HSE06 run on Ni2B [I4/mcm], at 8 GPa (remark: without LO-TO splitting) finished: highest-frequency Γ mode without LO–TO splitting = 489 cm-1
PBEsol run on NaCuZnSnSe₄ [I4̄] finished: Voigt–Reuss–Hill shear modulus = 13.19 GPa, Hill-averaged Young's modulus = 36.27 GPa, single-crystal elastic constant C11 = 60.07 GPa, single-crystal elastic constant C12 = 42.76 GPa, single-crystal elastic constant C13 = 42.16 GPa
MS0 run on Sr5S4Se [C2/m] (remark: doubtful: it includes the strain energy of another functional's geometry) finished: formation energy = -2.33 eV per atom
r2SCAN run on Mg₂Cd₃S₄Te [R3m], same cell size and shape as Mg₂Zn₃S₄Te finished: mean NN distance = 2.415 Å, mean bond length between the Cd site and its 4 nearest neighbours = 2.436 Å
PBEsol run on rock-salt InTe, applied [001]–[110] shear of +4.5% (remark: without LO-TO splitting) finished: highest-frequency Γ mode without LO–TO splitting = 91 cm-1
r²SCAN+D3(BJ)-ATM run on SrSiTeO₆ [P6̄c2] (remark: without LO-TO splitting) finished: highest-frequency Γ mode without LO–TO splitting = 827 cm-1
HSE06 run on Au4TeSe5 [I4/m], on the lattice of Ag4TeSe5 finished: density of states within about 0.2 eV of the Fermi energy = 0.310 states/eV per atom
PBEsol run on HfZrCrMo₃ [R3m] finished: density of states within about 0.2 eV of the Fermi energy = 0.580 states/eV per atom
r2SCAN run on ZnInSn [P4/nmm] (remark: without LO-TO splitting) finished: highest-frequency Γ mode without LO–TO splitting = 162 cm-1
PET-OMat-S (machine-learned potential) run on Sr₂NiAl [R3m] finished: formation energy = -0.19 eV per atom
r2SCAN run on TiAuGa₂ [P4/mmm] finished: min. optical phonon freq. at Γ (imag. as negative) = 85.06 cm-1
r2SCAN run on Mn₂InAl [P4/mmm], same cell size and shape as Mn₂InGa (remark: doubtful) finished: min. optical phonon freq. at Γ (imag. as negative) = 104.1 cm-1
HSE06 run on GaAl4Sb2As3 [R3m] finished: calculated bandgap energy = 0.65 eV
r²SCAN+rVV10 run on NiSi₂ [Fm3̄m], ε_biax = -2.25% in the (110) plane, all other strains zero finished: density of states within about 0.2 eV of the Fermi energy = 0.262 states/eV per atom, ⟨v_F⟩ = 6.303 10⁵ m/s, orientationally averaged unscreened plasma frequency = 5.325 eV, ρ × λ (directional average) = 13.99 10⁻¹⁶ Ω m², strain energy = 17.28 meV atom⁻¹, mean in-plane normal stress in the tension-positive convention = -9.958 GPa; vs experiment: unstrained NiSi2 (Fm-3m): plasma energy = 4.6 eV (Drude fit to optical constants)
r2SCAN run on Ba₂Ag₅LaSe₅S [Cm] finished: calculated density = 6.255 g/cm^3, mean NN distance = 2.739 Å, length of lattice vector a = 14.41 Å, b-axis lattice constant = 4.398 Å, c = 11.58 Å, lattice angle β of the conventional cell = 93.89 °
PBEsol run on Ti4Bi2Sb5As [Amm2] finished: density of states within about 0.4 eV of the Fermi energy = 0.457 states/eV per atom